DFT results

orthorhombic Mg<sub>2</sub>O<sub>4</sub>Sn (Pbam) was studied in DFT (r2SCAN), where its bulk modulus K equals 149 GPa. Within r²SCAN+rVV10, monoclinic Cs<sub>2</sub>Se<sub>3</sub>Si (C2/m) is found to have a C<sub>44</sub> of 5.2 GPa, a C<sub>55</sub> of 10.0 GPa, a C<sub>66</sub> of 2.4 GPa, a C<sub>15</sub> of 6.8 GPa, a C<sub>25</sub> of 0.1 GPa and a C<sub>35</sub> of -0.5 GPa. tetragonal Ba<sub>2</sub>BiCa<sub>2</sub>SSb (I4mm) was studied in r²SCAN+rVV10, where its m<sub>e</sub>* in the ab plane equals 0.19 m₀ and its electron mass parallel to the c-axis equals 1.3 m₀. TiNbRu2 (Fm-3m) was studied in DFT (r2SCAN), where its reflectance (λ = 450 nm) equals 63 %, its reflectance (λ = 550 nm) equals 57 %, its reflectance (λ = 633 nm) equals 53 % and its reflectance (λ = 650 nm) equals 52 %. Within r²SCAN+rVV10, rhombohedral Ba<sub>8</sub>Br<sub>4</sub>P<sub>3</sub>Sb (R-3m) is found to have a main component V<sub>zz</sub> of the EFG tensor at Sb of 5.27 ×10²¹ V/m², a η<sub>Q</sub>(Sb) of 0.00, a magnitude of the Sb quadrupole coupling constant of 69.2 MHz, a highest pure quadrupole resonance frequency of antimony of 20.8 MHz, a main component V<sub>zz</sub> of the EFG tensor at P of 1.28 ×10²¹ V/m² and a η<sub>Q</sub>(P) of 0.46. Within r²SCAN+rVV10, monoclinic GaC<sub>4</sub>N<sub>2</sub>H<sub>4</sub>Cl<sub>3</sub> (C2/c) is found to have a C–H nearest-neighbor distance of 1.08 angstrom, a C–N nearest-neighbor distance of 1.33 angstrom, a Ga–Cl nearest-neighbor distance of 2.19 angstrom and a Ga–N nearest-neighbor distance of 2.19 angstrom. C30H38S12 (P-1) was studied in r²SCAN+rVV10, where its mean atomic volume equals 10.5 Å³ per atom. In experiments on it, the volume is 11.32 Å³/atom (294 K, diffraction). Within r²SCAN+rVV10, Cs3SbSeS3 (R3c) is found to have a number of electrons in occupied 5p states per Cs atom of 6.0, a mean energy of the filled cesium 5p states measured from the valence band edge of -7.53 eV, a number of electrons in occupied 5s states per Sb atom of 1.4, a mean energy of the filled antimony 5s states measured from the valence band edge of -9.98 eV, a number of electrons in occupied 5p states per Sb atom of 2.5 and a number of electrons in occupied 4p states per Se atom of 4.8. monoclinic Co<sub>2</sub>Ir<sub>2</sub>Ru (C2/m) was studied in DFT (r2SCAN), where its mean atomic volume equals 12.8 Å³ per atom. Within r²SCAN shifted to the HSE06 gap, monoclinic Gd<sub>2</sub>O<sub>7</sub>Zr<sub>2</sub> (P2<sub>1</sub>/c) is found to have an index of refraction for b-polarized light (589 nm) of 2.05, a refractive index at 25° from [001] at a wavelength of 589 nm of 2.07 and a refractive index for 589 nm light polarised at an angle of 40° to the a-axis of 2.08. rhombohedral Al<sub>4</sub>Ge<sub>2</sub>PtSc (R-3m) was studied in DFT (r2SCAN), where its shear modulus equals 57.4 GPa, its Young's modulus equals 144 GPa, its ν equals 0.25, its density equals 5.52 g cm⁻³, its K equals 96.6 GPa and its universal anisotropy factor A<sub>U</sub> equals 0.16. tetragonal Bi<sub>4</sub>SnY<sub>5</sub> (I4/m) was studied in r²SCAN+rVV10, where its average atomic basin volume of yttrium from Bader analysis equals 17.5 Å3, its average atomic basin volume of tin from Bader analysis equals 43.7 Å3 and its average atomic basin volume of bismuth from Bader analysis equals 44.3 Å3. orthorhombic Mo<sub>14</sub>WZr (Cmmm) was studied in DFT (r2SCAN), where its Zr 4d PDOS at E<sub>F</sub> (states/eV/Zr atom) equals 0.23, its W 5d PDOS at E<sub>F</sub> (states/eV/W atom) equals 0.34 and its Mo 4d PDOS at E<sub>F</sub> (states/eV/Mo atom) equals 0.44. Within DFT (r2SCAN), Ca6Pb2N (No. 225) is found to have an absorptance averaged over the solar spectrum in the opaque limit of 57 %, a T<sub>lum</sub> (film thickness 10 nm) of 24 % and an average imaginary part of the interband relative permittivity (800–2500 nm) of 6.7. Within DFT (r2SCAN), orthorhombic CoIr<sub>2</sub>Mo (Cmcm) is found to have a mean atomic volume of 13.6 Å³ per atom. Within DFT (r2SCAN), trigonal As<sub>4</sub>Cu<sub>2</sub>Mn<sub>2</sub>Sr<sub>3</sub> (P-3m1) is found to have an average Bader charge of Sr of 1.43 e, an average Bader charge of Mn of 0.84 e, an average Bader charge of Cu of -0.12 e and an average Bader charge of As of -1.43 e. Within r²SCAN+U, alluaudite-type Fe<sub>3</sub>NaO<sub>12</sub>P<sub>3</sub> is found to have an electron effective mass m<sub>n</sub>* (density of states) of 16 m₀, an effective density of states at the conduction band edge at 300 K of 1.5e+21 cm⁻³, a splitting between the lowest CB and the next like-spin CB of 0.00 eV, a hole effective mass m<sub>h</sub>* of 17 m₀, a DOS effective mass m*<sub>DOS</sub> (holes) of 13 m₀ and an effective DOS N<sub>v</sub> (T = 300 K) of 1.1e+21 cm⁻³. orthorhombic Au<sub>2</sub>Mg<sub>5</sub>Y (Immm) was studied in DFT (r2SCAN), where its shear modulus equals 23.5 GPa, its Young's modulus equals 62.3 GPa, its ν equals 0.33, its density equals 5.77 g cm⁻³, its K equals 58.6 GPa and its universal anisotropy factor A<sub>U</sub> equals 4.1. Within r²SCAN+rVV10, monoclinic BrPtTe<sub>2</sub> (C2/m) is found to have an average Bader charge of Pt of -0.54 e, an average Bader charge of Te of 0.51 e and an average Bader charge of Br of -0.48 e. monoclinic GaO<sub>5</sub>PbTa (C2/c) was studied in r²SCAN shifted to the HSE06 gap, where its E<sub>onset</sub> (direct absorption, α = 1/μm) equals 4.51 eV, its calculated absorption edge offset above E<sub>g</sub> equals 0.51 eV, its E<sub>onset</sub> (direct absorption, α = 10/μm) equals 4.88 eV, its direct contribution to the absorption coefficient at 589 nm equals 0.00 per μm and its photovoltaic efficiency limit of a 0.5 μm film from direct optical transitions equals 0.0 %. Within DFT (r2SCAN), tetragonal NbTiZn (P4/nmm) is found to have a mean atomic volume of 16.5 Å³ per atom. Within r²SCAN+rVV10, C16H14N4OS (P-1) is found to have a C–H nearest-neighbor distance of 1.08 angstrom, a C–O nearest-neighbor distance of 1.21 angstrom, a shortest N–N bond length of 1.29 angstrom, a C–N nearest-neighbor distance of 1.32 angstrom, a shortest C–C bond length of 1.38 angstrom and a C–S nearest-neighbor distance of 1.74 angstrom. Within r²SCAN+U shifted to the HSE06 gap, CuNi2AsO6 (R3) is found to have a long-wavelength index of refraction of 3.16, a high-frequency dielectric constant ε<sub>∞</sub> of 9.97, a n(589 nm) of 1.31, a Δn (long-wavelength limit) of 0.235, a birefringence at a wavelength of 589 nm of 0.434 and an E<sub>onset</sub> (direct absorption, α = 1/μm) of 1.37 eV. C18H18N8Pd (P-1) was studied in r²SCAN+rVV10, where its number of electrons in occupied 4d states per Pd atom equals 8.6, its mean energy of the filled palladium 4d states measured from the valence band edge equals -1.97 eV, its number of electrons in occupied 2p states per C atom equals 2.7, its mean energy of the filled carbon 2p states measured from the valence band edge equals -5.25 eV, its number of electrons in occupied 2p states per N atom equals 3.5 and its mean energy of the filled nitrogen 2p states measured from the valence band edge equals -4.35 eV. monoclinic O<sub>7</sub>STeTh (P2<sub>1</sub>/c) was studied in r²SCAN shifted to the HSE06 gap, where its long-wavelength index of refraction equals 1.84, its high-frequency dielectric constant ε<sub>∞</sub> equals 3.39, its n(589 nm) equals 1.87, its Δn (long-wavelength limit) equals 0.052, its birefringence at a wavelength of 589 nm equals 0.058 and its reciprocal dispersive power equals 42. Within hybrid DFT (HSE06), Fe2BiO (I41/amd) is found to have a calculated band gap E<sub>g</sub> of 0.00 eV. Within DFT (r2SCAN), monoclinic Ba<sub>3</sub>Ga<sub>3</sub>Zn<sub>8</sub> (C2/m) is found to have an unscreened free-electron (Drude) plasma energy of 3.31 eV, an unscreened plasma energy (minimum over polarisation directions) of 2.40 eV, a lowest-energy plasmon of 10.52 eV, a plasmonic quality factor −ε<sub>1</sub>/ε<sub>2</sub> at 633 nm of 0.06, an absorptance averaged over the solar spectrum in the opaque limit of 39 % and a T<sub>lum</sub> (film thickness 10 nm) of 19 %. Within DFT (r2SCAN), rhombohedral Mg<sub>9</sub>Si<sub>5</sub> (R-3c) is found to have a ρλ along the worst axis of 506 ×10⁻¹⁶ Ω m². Within DFT (r2SCAN), CaMgAg4Zn2 (R-3m) is found to have an unscreened free-electron (Drude) plasma energy of 7.06 eV, an unscreened plasma energy (minimum over polarisation directions) of 6.23 eV, a lowest-energy plasmon of 8.23 eV, a plasmonic quality factor −ε<sub>1</sub>/ε<sub>2</sub> at 633 nm of 3.1, an absorptance averaged over the solar spectrum in the opaque limit of 18 % and a T<sub>lum</sub> (film thickness 10 nm) of 46 %. triclinic FGaLiO<sub>4</sub>P (P-1) was studied in DFT (r2SCAN), where its electron effective mass m* along a direction tilted 17° from the reciprocal axis b* equals 0.48 m₀, its electron mass 19° off the [1−11] direction equals 0.54 m₀ and its effective electron mass at 15° to the a direction equals 0.58 m₀. orthorhombic Fe<sub>14</sub>GaIr (Cmmm) was studied in DFT (r2SCAN), where its electronic density of states at the Fermi level N(E<sub>F</sub>) equals 0.50 per eV per atom. CoPd2Al3 (P4/mmm) was studied in DFT (r2SCAN), where its reflectance (λ = 450 nm) equals 29 %, its reflectance (λ = 550 nm) equals 37 %, its reflectance (λ = 633 nm) equals 53 % and its reflectance (λ = 650 nm) equals 57 %.